Crystal; Symmetry; System; Theory; Computed band gap [eV]; observed
Ag3Te2; P-42_1m; (101)-oriented surface, 8.3 Å thin film; HSE03; 0.0; -
ordered Hf0.75Ti0.25SSe; Pm; isolated sheet, 2 monolayers; LDA; 0.2; -
CoGeTe; Pbca; (001) surface, 16.5 Å film; WC; 0.2; bulk CoGeTe (orthorhombic, Pbca): band gap = 0.6 eV (approximate)
CuZnBi; Cmcm; isolated sheet, 2 monolayers; HSE03; 0.0; -
ScRhPtSn; I-4m2; (100)-oriented surface, 6.3 Å thin film; HSE06; 0.0; -
Ba3Sr; Cmcm; -; r2SCAN; 0.0; -
Ag4Au5Cu; P2/m; -; HSE06; 0.0; -
LaAuO; P4/nmm; -; r2SCAN+D3(BJ)-ATM; 0.5; -
TaSe3; P21/m; sheet, 1 layer; LDA; 0.0; bulk TaSe3 (P21/m): band gap = 0 eV (a metal, no gap)
Pd4Au5; I4/mmm; (100)-oriented surface, 12.8 Å thin film; LDA; 0.0; -
ordered NiTe0.5Se1.5; R-3m; isolated sheet, 1 monolayer; r2SCAN+D3(BJ); 0.0; -
CoNi2Zn; R-3m; (10-10)-oriented surface, 5.8 Å thin film; HSE06; 0.0; -
BiTeCl; P6_3mc; isolated sheet, 1 monolayer; r2SCAN+D3(BJ); 2.1; bulk BiTeCl (polar hexagonal layered, P63mc): band gap = 0.7 eV (optical spectroscopy)
Ti2Te2P; R-3m; isolated sheet, 2 monolayers; rev-vdW-DF2; 0.0; bulk Ti2Te2P (rhombohedral tetradymite type, R-3m): band gap = 0 eV (metallic, no gap)
Mg3IrCu; Cmcm; (010)-oriented surface, 16.4 Å thin film; r2SCAN; 0.0; -
SiC; P4_2/mnm; -; LDA; 1.9; SiC (4H, P63mc): band gap = 3.26 eV (indirect)
CaPdIn2; Cmcm; -; HSE03; 0.0; -
PtAl3InGa; I2_12_12_1; -; PBEsol; 0.0; -
BaZnO2; Pnma; (100)-oriented surface, 11.9 Å thin film; r2SCAN; 1.7; -
CsAuTe; -; (001)-oriented film, around 14 Å in thickness; HSE06; 1.9; -
BP; P63/mmc; -; HSE06; 1.1; BP (adamantine, F-43m): band gap = 2.0 eV (300 K)
AgZnPS4; I-4; (100)-oriented surface, 5.7 Å thin film; HSE06; 3.6; bulk AgZnPS4 (phase not stated): band gap = 2.76 eV
Ag2ZnIn2S5; Cm; -; optPBE-vdW; 0.2; -
MgScNi; P4/mmm; (110)-oriented surface, 4.5 Å thin film; HSEsol; 0.0; -